Computed values

| Formula | Symmetry | Case | Method | Theoretical min. direct gap [eV] | experiment |
|---|---|---|---|---|---|
| W₄S₃Se₄Te | No. 156 | at p = 2 GPa | HSE06@PBE | 1.238 | - |
| HfZr₂TiO₈ | No. 21 | (001) plane strained biaxially by -1% | PBEsol | 3.010 | - |
| rutile MgF₂ | No. 136 | at p = 10 GPa | r²SCAN | 8.669 | MgF2 (P42/mnm) at ambient pressure: band gap 12.4 eV (reflectance) |
| KNaMg₂As₂ | No. 99 | (100) plane strained biaxially by +3% | GW (G0W0@LDA) | 1.201 | - |
| BaCa3O4 | C2/m | - | HSE06@PBE | 4.817 | - |
| MoSeTe | No. 187 | - | HSE06 | 1.004 | - |
| wurtzite AlP | P63mc | - | HSE06 | 3.240 | AlP (F-43m): smallest direct gap 3.6 eV (298 K) |
| BiTeI | - | two-dimensional structure, ε_biax = -0.75% in plane | HSE06@PBE | 2.520 | - |
| SrAl₆HfO₁₂ | No. 5 | (001) plane strained biaxially by +1.5% | LDA | 3.232 | - |
| ordered AlAs₀.₇₅Sb₀.₂₅ | No. 160 | (0001) plane strained biaxially by +2% | r²SCAN | 0.973 | - |
| HfTiO4 | P-3m1 | on the lattice of HfSiO4 | PBE | 4.201 | - |
| ordered Mg₀.₅Hg₀.₅Cl₂ | No. 115 | at p = 4 GPa | LDA | 2.474 | - |
| 3C-GaP | - | - | GW (G0W0@PBEsol) | 2.725 | smallest direct gap 2.78 eV (298 K, at zone centre) |
| hexagonal La2O3 | P-3m1 | +3% biaxial strain in the (0001) plane, other dimensions held | r²SCAN | 4.338 | La2O3 (C-form, Ia-3): optical gap 5.6 eV (film, onset of strong absorption, UV absorption edge) |
| Pb2SSe | P4/mmm | - | TPSS | 0.325 | PbS0.5Se0.5 (alloy, Fm-3m): band gap 0.33 eV (300 K) |
| Si₂GeO₆ | No. 5 | (001) plane strained biaxially by +2.4% | PBEsol | 4.630 | - |
| Cs₂AuInCl₆ | No. 31 | at p = 2 GPa | LDA | 0.841 | - |
| SrCaSb₄O₁₂ | No. 162 | - | PBE | 2.294 | - |
| Ga2AlP3 | I-4m2 | +1% biaxial strain in the (110) plane | HSE06@PBE | 2.512 | - |
| Sn₃SSe₅ | No. 156 | - | GW (G0W0@PBE) | 1.280 | Sn3SSe5 (alloy, P-3m1): optical gap 1.41 eV (300 K, piezoreflectance) |
| Li₆S₂HI | No. 5 | (001) plane strained biaxially by -3% | PBE+D3(BJ) | 3.822 | - |
| MgZrTa₂O₈ | No. 8 | (001) plane strained biaxially by +2% | PBE | 3.115 | - |
| O1-NiO₂ | No. 164 | (0001) plane strained biaxially by +1%, remaining dimensions unchanged | GW (G0W0@PBE) | 1.720 | - |
| Hg₄CdSeTe₄ | No. 160 | at the lattice parameters of Hg₄ZnSeTe₄ | PBEsol0 | 0.539 | - |
| Ba₂SnTiO₆ | No. 225 | - | HSEsol | 4.310 | - |
| InAlPAs | R3m | +2% biaxial strain in the (0001) plane | PBEsol+D3(BJ) | 0.844 | - |
| ordered Sn₀.₅Ge₀.₅C₇ | No. 115 | (001) plane strained biaxially by +1% | RPBE+D3 | 1.760 | - |
| ordered W₀.₅Mo₀.₅S₂ | - | two-dimensional structure, uniaxial Δa/a_0 = -2%, with a the shortest lattice vector | HSE06@PBE | 2.425 | - |
| GaN | No. 194 | at p = 1.5 GPa | HSE06@PBE | 2.726 | GaN (hexagonal, P63mc) at ambient pressure: band gap 3.4 eV |
| SrCaSn | Pnma | - | PBEsol | 0.271 | - |
| Hf₂GeSiO₈ | No. 35 | - | B3LYP | 4.869 | - |
| Ca₃Zn₆As₃BiP₂ | No. 157 | -0.8% uniaxial deformation along [11-20] | HSEsol | 1.073 | - |